## spinel CdGa2O4 (Fd-3m)
DFT-r2SCAN results
wavenumber of the lowest-lying optical phonon at the Brillouin zone centre (negative if imaginary): 132.9 cm^-1

## Sc2NS (P63/mmc)
PET-OMat-S (machine-learned potential) results
volume per atom: 14.5 Å³ per atom

## Si<sub>4</sub>C<sub>3</sub>Ge (P-43m, no. 215)
MS-PBEl results
remark: doubtful: the k-mesh, or the interpolation on it, may be too coarse
mean density of states in a window of roughly ±0.2 eV centred on E<sub>F</sub>: 0.132 states/eV per atom

## CdI2-type SiS2 (P-3m1), +1% uniaxial strain along [11-20]
rVV10 results
wavenumber of the lowest-lying optical phonon at the Brillouin zone centre (negative if imaginary): 219.6 cm^-1

## Lu<sub>2</sub>NS (R3m, no. 160)
PET-OMat-S (machine-learned potential) results
bulk modulus B: 116 GPa

## intermetallic VCr<sub>2</sub>Co<sub>6</sub>Al<sub>3</sub> (Immm, no. 71)
DFT (LDA) results
mean density of states in a window of roughly ±0.4 eV centred on E<sub>F</sub>: 0.940 states/eV per atom
spin polarisation near the Fermi level: 60.82 %
maximum atom-resolved spin moment: 1.724 μ_B

## SrCa<sub>2</sub>SiCl<sub>2</sub> (Immm, no. 71)
DFT-r2SCAN results
volume per atom: 28.1 Å³ per atom

## intermetallic TaIrCoAl (R3m, no. 160), -3% biaxial strain in the (110) plane
DFT-HSE06 results
calculated electronic band gap: 0.94 eV

## intermetallic ZrRhAg<sub>2</sub> (I4/mmm, no. 139)
BEEF-vdW results
mean density of states in a window of roughly ±0.2 eV centred on E<sub>F</sub>: 0.301 states/eV per atom
⟨v<sub>F</sub>⟩: 5.622 10⁵ m/s

## γ-Ge<sub>3</sub>N<sub>4</sub> (Fd-3m, no. 227), at 2.5 GPa
DFT (LDA) results
mean high-frequency relative permittivity: 6.793
polarization-averaged long-wavelength refractive index: 2.606
birefringence Δn (n<sub>e</sub> − n<sub>o</sub>): 0.000
expt.: Ge3N4 (Fd-3m) at ambient pressure: refractive index = 2.4 (Brillouin scattering combined with laser ultrasonics)

## intermetallic Li<sub>2</sub>MgZnBi<sub>2</sub> (P-4m2, no. 115)
PET-OMat-S (machine-learned potential) results
single-crystal elastic constant C44: 22.84 GPa
Poisson's ratio (Hill): 0.236
v<sub>L</sub> (polycrystal): 3.208 km/s
transverse wave speed c<sub>T</sub> in a polycrystalline solid: 1.886 km/s
elastic Debye temperature θ<sub>D</sub>: 211.6 K

## In2S2Te (Cc)
DFT-HSE06 results
Voigt–Reuss–Hill shear modulus: 11.39 GPa
VRH-averaged elastic modulus E: 28.40 GPa
highest Γ-point phonon frequency of the simulation cell: 353.0 cm^-1
Poisson's ratio (Hill): 0.247
v<sub>L</sub> (polycrystal): 2.764 km/s
transverse wave speed c<sub>T</sub> in a polycrystalline solid: 1.603 km/s

## intermetallic CoCu<sub>2</sub>Al<sub>3</sub> (C2/m, no. 12)
HSEsol results
mean density of states in a window of roughly ±0.4 eV centred on E<sub>F</sub>: 0.266 states/eV per atom

## gamma-Si<sub>3</sub>N<sub>4</sub> (Fd-3m, no. 227)
non-SCC DFTB (tight binding) results
wavenumber of the lowest-lying optical phonon at the Brillouin zone centre (negative if imaginary): -491.0 cm^-1

## magnesium tungsten oxide MgWO<sub>4</sub> (I4<sub>1</sub>/a, no. 88)
DFT-PBEsol results
remark: doubtful: the cell is unstable against strain in DFT
single-crystal elastic constant C11: 143.9 GPa
single-crystal elastic constant C12: 96.14 GPa
single-crystal elastic constant C13: 79.96 GPa
single-crystal elastic constant C33: 138.0 GPa
single-crystal elastic constant C44: 4.46 GPa

## intermetallic CaPdCu (Imma, no. 74)
HSE12s results
calculated electronic band gap: 0.00 eV

## intermetallic NbMoV<sub>4</sub> (I-4m2, no. 119)
DFT (LDA) results
mean density of states in a window of roughly ±0.4 eV centred on E<sub>F</sub>: 0.907 states/eV per atom

## intermetallic Sc<sub>3</sub>Ti<sub>3</sub>Ru<sub>2</sub>Al<sub>4</sub> (I4/mmm, no. 139)
r²SCAN+D3(BJ)-ATM results
volume per atom: 16.5 Å³ per atom

## scandium gallium aluminum arsenide ScGa<sub>4</sub>AlAs<sub>6</sub> (P3m1, no. 156)
DFT-r2SCAN results
hole effective mass (harmonic mean over directions): 0.244 m_e

## La<sub>4</sub>Si<sub>3</sub>GeO<sub>14</sub> (Pm, no. 6)
DFT-HSE06 results
calculated direct band gap: 6.303 eV

## Fr<sub>2</sub>CsRbPt<sub>2</sub>H<sub>4</sub> (Amm2, no. 38)
BEEF-vdW results
remark: doubtful
hole effective mass (harmonic mean over directions): 1.268 m_e

## half-Heusler HfIrBi (F-43m, no. 216)
DFT-r2SCAN results
bulk modulus B: 152 GPa

## wurtzite BeO, -0.75% biaxial strain in the (11-20) plane
DFT-r2SCAN results
cell length a: 2.682 Å
lattice parameter c: 4.343 Å
crystallographic density D<sub>x</sub>: 3.054 g/cc
nearest-neighbor distance averaged over all atoms: 1.636 Å
shortest center-to-vertex distance in the Be coordination polyhedron: 1.636 Å
maximum distance from Be to its first-shell neighbors: 1.643 Å
expt.: unstrained BeO (P63mc): a = 2.69 Å, density = 3 g/cm³ (fiber)

## ordered Cd<sub>0.5</sub>Hg<sub>0.5</sub>S (I-42d, no. 122)
DFT-r2SCAN results
remark: without LO-TO splitting
highest Γ-point phonon frequency: 282 cm^-1

## YAu2 (I4/mmm), on the lattice of HfAu2
PET-OMAD-S (machine-learned potential) results
single-crystal elastic constant C44: 78.57 GPa
Poisson's ratio (Hill): 0.354

## intermetallic HfTaNb<sub>7</sub> (Cm, no. 8)
PET-OMat-S (machine-learned potential) results
transverse wave speed c<sub>T</sub> in a polycrystalline solid: 1.392 km/s
elastic Debye temperature θ<sub>D</sub>: 177.7 K

## silver copper aluminum oxide AgCuAl<sub>2</sub>O<sub>4</sub> (P-6m2, no. 187)
DFT-PBEsol results
remark: doubtful
hole effective mass (harmonic mean over directions): 6.704 m_e

## silver indium telluride AgInTe<sub>2</sub> (R3m, no. 160)
DFT-r2SCAN results
volume per atom: 34.3 Å³ per atom
expt.: AgInTe2 (I-42d): volume = 33.02 Å³/atom (diffraction)

## AlBiSe (P21/m), +1.2% uniaxial strain along [010]
HSE06+D3(BJ) results
volume per atom: 27.6 Å³ per atom

## intermetallic Ta<sub>2</sub>WNb<sub>3</sub> (Amm2, no. 38)
DFT-PBEsol results
bulk modulus B: 210 GPa

## MgAs<sub>2</sub>O<sub>6</sub> (C2/m, no. 12), on the lattice of MgV2O6
DFT-PBEsol results
calculated electronic band gap: 1.78 eV

## CdHg<sub>4</sub>SSe<sub>4</sub> (Imm2, no. 44)
DFT-PBEsol results
remark: doubtful
Tr(κ<sub>L</sub>)/3 at room temperature: 0.828 W/(m·K)
lattice thermal conductivity (κ<sub>xx</sub> + κ<sub>yy</sub> + κ<sub>zz</sub>)/3 at room temperature with one isotope per element: 0.831 W/(m·K)